DFT results

- La$_{3}$YCr$_{4}$O$_{16}$ (P1, triclinic): r²SCAN+U maximum atomic magnetic moment μ$_{max}$ 0.78 Bohr magnetons, magnetisation μ$_{0M}$ 0.15 T, energy gain of the FM state over the most stable alternative spin configuration 1 meV per magnetic atom
- Ni4TaNb4Sb3O24 (P1): r²SCAN+U maximum atomic magnetic moment μ$_{max}$ 1.71 Bohr magnetons, magnetisation μ$_{0M}$ 0.00 T, energy gain of the FM state over the most stable alternative spin configuration -4 meV per magnetic atom
- MnSe (P63/mmc): r²SCAN maximum atomic magnetic moment μ$_{max}$ 4.35 Bohr magnetons, magnetisation μ$_{0M}$ 0.00 T, energy gain of the FM state over the most stable alternative spin configuration -129 meV per magnetic atom
- γ-FeO(OH) (Cmc2$_{1}$, orthorhombic): r²SCAN+U+rVV10 maximum atomic magnetic moment μ$_{max}$ 3.97 Bohr magnetons, magnetisation μ$_{0M}$ 0.00 T, energy gain of the FM state over the most stable alternative spin configuration -106 meV per magnetic atom [measured: FeO(OH) (Pnma): ordered moment = 3.8 μB (powder, for Fe, quoted from Bocquet and Kennedy); FeO(OH) (α, goethite, Pnma): saturation magnetisation = 0.0025 T (298 K, approximate, weak ferromagnetism of antiferromagnet)]
- RhMoO$_{4}$ (Cmmm, orthorhombic): r²SCAN+U (remark: the magnetic order is undecided) maximum atomic magnetic moment μ$_{max}$ 0.72 Bohr magnetons, magnetisation μ$_{0M}$ 0.18 T, absolute spin polarisation at the Fermi level 48 %, energy gain of the FM state over the most stable alternative spin configuration 0.0 meV per magnetic atom
- Sc$_{3}$MgC (Pm$\bar{3}$m, cubic): LDA (remark: the magnetic order is undecided) maximum atomic magnetic moment μ$_{max}$ 0.08 Bohr magnetons, magnetisation μ$_{0M}$ 0.08 T, absolute spin polarisation at the Fermi level 3 %, energy gain of the FM state over the most stable alternative spin configuration 2 meV per magnetic atom
- Nb$_{2}$I$_{5}$Br (Pmmn, orthorhombic): r²SCAN+rVV10 maximum atomic magnetic moment μ$_{max}$ 0.58 Bohr magnetons, magnetisation μ$_{0M}$ 0.00 T, energy gain of the FM state over the most stable alternative spin configuration -12 meV per magnetic atom
- Na$_{4}$CaFe$_{3}$(PO$_{4}$)$_{4}$ (P$\bar{1}$, triclinic): r²SCAN+U (remark: the magnetic order is undecided) maximum atomic magnetic moment μ$_{max}$ 3.42 Bohr magnetons, magnetisation μ$_{0M}$ 0.15 T, energy gain of the FM state over the most stable alternative spin configuration -2 meV per magnetic atom